Simulation summary

When ZrPbSi$_{2}$Ge$_{4}$ (space group Pm, monoclinic) is calculated with r²SCAN (remark: doubtful: it includes the strain energy of another functional's geometry), the E$_{form}$ is 0.1 eV/atom.
We ran PET-OMAD-S (machine-learned potential) on Cd2Zn6S7Se (space group P3m1) and found that its G$_{Hill}$ is 26.90 GPa, its Young's modulus (Voigt–Reuss–Hill average) is 71.41 GPa, its single-crystal elastic constant C11 is 105.3 GPa, its single-crystal elastic constant C12 is 52.54 GPa, its single-crystal elastic constant C13 is 43.68 GPa and its single-crystal elastic constant C33 is 130.8 GPa.
We ran r²SCAN on a 2D slab of TiSSe and found that its vacuum work function is 5.6 eV.
We ran PET-OMat-S (machine-learned potential) on TiGeO4 (space group Cmmm) and found that its cell volume per atom is 10 Å³ per atom.
We ran GGA-PBEsol on LiNaClBr (space group R3m, rhombohedral) and found that its lowest zone-center optical phonon frequency (negative if imaginary) is 90.51 cm⁻¹ and its ⟨ε$_{∞}$⟩ is 3.009.
When NaCl-type GaN is calculated with r2SCAN+rVV10, the calculated minimum direct band gap is 3.351 eV. In the lab, GaN (P63mc) shows a band gap of 3.4 eV (bulk).
When In$_{2}$GaAlP$_{4}$ (space group Cm, monoclinic) (-2% biaxial strain in the (001) plane) is calculated with CHGNet 0.3.0 (machine-learned potential), the cell volume per atom is 23 Å³ per atom.
When SiGe$_{7}$ (space group Pmm2, orthorhombic) is calculated with PET-MAD-S 1.6 (machine-learned potential), the cell volume per atom is 23 Å³ per atom.
When Ti2ZrMoGe4 (space group C2/m) is calculated with MACE-MPA-0 (machine-learned potential), the bulk modulus B is 116 GPa.
When Zn$_{3}$SiO$_{5}$ (space group R3m, rhombohedral) is calculated with GGA-PBE, the E$_{form}$ is -1.7 eV/atom.
When Au$_{4}$Al$_{5}$Ga$_{3}$ (space group P$\bar{4}$3m, cubic) is calculated with GGA-PBEsol, the electronic density of states near the Fermi level (within about 0.4 eV) is 0.320 states/eV per atom.
We ran GW (G0W0@PBE) on Sn$_{2}$S$_{3}$Se (space group P3m1, trigonal) (-1% biaxial strain in the (0001) plane) and found that its calculated minimum direct band gap is 1.883 eV.
When Ti$_{2}$Fe$_{4}$InAs (space group R$\bar{3}$m, rhombohedral) is calculated with GGA-PBE, the cell volume per atom is 13 Å³ per atom.
We ran HSE on Bi$_{2}$Sb$_{2}$Se$_{3}$Te$_{3}$ (space group Pm, monoclinic) (-1.5% biaxial strain in the (001) plane, other dimensions held) and found that its calculated minimum direct band gap is 0.441 eV.
We ran GGA-PBEsol on CrNiAs (space group P$\bar{6}$2m, hexagonal) (-1.2% biaxial strain in the (0001) plane) and found that its cell volume per atom is 13 Å³ per atom. In the lab, unstrained CrNiAs (P-62m) shows a volume of 13.09 Å³/atom (diffraction).
We ran GGA-PBEsol on Ge$_{4}$Si$_{3}$ (space group R3m, rhombohedral) (-2.4% biaxial strain in the (0001) plane) and found that its cell parameter a is 3.837 Å, its c lattice constant is 68.07 Å, its crystal density is 4.303 g/cm³, its mean nearest-neighbor separation is 2.368 Å, its minimum first-shell distance around Ge is 2.364 Å and its longest Ge–X distance (X = first-shell neighbor) is 2.444 Å.
We ran vdW-DF-C09 on Mg2Ni (space group I4/mcm) (remark: doubtful) and found that its electronic density of states near the Fermi level (within about 0.2 eV) is 0.336 states/eV per atom.
When Fe$_{3}$Ni$_{2}$ (space group C2/m, monoclinic) (-0.75% uniaxial strain along [001]) is calculated with GGA-PBE, the cell volume per atom is 11 Å³ per atom.
When Ga$_{3}$AlSbAs$_{3}$ (space group Pm, monoclinic) is calculated with MS2, the calculated bandgap is 0.7 eV.
We ran MACE-MPA-0 (machine-learned potential) on Al$_{4}$P$_{3}$As (space group Cm, monoclinic) (-2.4% uniaxial strain along [010]) and found that its strain energy is 4.562 meV atom⁻¹ and its uniaxial stress σ (positive in tension) is -2.864 GPa.
We ran GGA-PBE on rock-salt TaC (space group Fm-3m) (+1.5% uniaxial strain along [111], other dimensions held) (remark: doubtful: it includes the strain energy of another functional's geometry) and found that its strain energy is -3.024 meV atom⁻¹.
We ran vdW-DF-cx on KTlAl$_{2}$H$_{8}$ (space group Cmmm, orthorhombic) and found that its lowest zone-center optical phonon frequency (negative if imaginary) is 27.29 cm⁻¹.
We ran PET-MAD-S 1.6 (machine-learned potential) on Cs2SiF6 (space group Fm-3m) (+2% uniaxial strain along [111], other dimensions held) and found that its strain energy is 0.723 meV atom⁻¹ and its uniaxial stress σ (positive in tension) is 0.607 GPa.
When CuIn (space group Pm$\bar{3}$m, cubic) is calculated with AM05, the electronic density of states near the Fermi level (within about 0.2 eV) is 0.383 states/eV per atom and the average v$_{F}$ is 10.87 10⁵ m/s.
We ran r²SCAN on zinc-blende HgSe (space group F$\bar{4}$3m, cubic) (+0.75% biaxial strain in the (001) plane) (remark: without LO-TO splitting) and found that its highest optical phonon frequency at Γ is 116 cm⁻¹. Measurements on unstrained HgSe (F-43m) find a highest zone-centre phonon of 133 cm⁻¹ (90 K, Raman scattering).
We ran r²SCAN on Cs$_{2}$Ti$_{4}$Cr$_{2}$O$_{13}$ (space group C2/m, monoclinic) and found that its largest atomic spin magnetic moment is 2.120 μ_B.
We ran r²SCAN on BiO$_{2}$ (space group Fm$\bar{3}$m, cubic) and found that its cell parameter a is 5.458 Å, its crystal density is 9.843 g/cm³, its mean nearest-neighbor separation is 2.364 Å and its shortest Bi nearest-neighbor distance is 2.364 Å.
We ran GGA-PBEsol on ZrTa$_{3}$Si$_{4}$ (space group Pm, monoclinic) and found that its cell volume per atom is 16 Å³ per atom.
We ran PW91 on 4H-SiC (+0.8% uniaxial strain along [1-100]) and found that its calculated minimum direct band gap is 3.337 eV. Experimentally, unstrained SiC (3C, F-43m) has a smallest direct gap of 6.0 eV (298 K).
When NiCu$_{2}$Li (space group P4/mmm, tetragonal) is calculated with DFT-LDA, the lowest zone-center optical phonon frequency (negative if imaginary) is 178.8 cm⁻¹.
When a 2D slab of WMo$_{3}$O$_{12}$ (+0.5% uniaxial strain in its plane, at right angles to a shortest lattice vector) is calculated with PET-OMat-S (machine-learned potential), the strain energy is 0.253 meV atom⁻¹ and the uniaxial stress (tension positive) is 0.913 N/m.
When Bi2SbGaTe6 (space group Cm) is calculated with rev-vdW-DF2 (remark: doubtful), the electronic density of states near the Fermi level (within about 0.2 eV) is 0.156 states/eV per atom.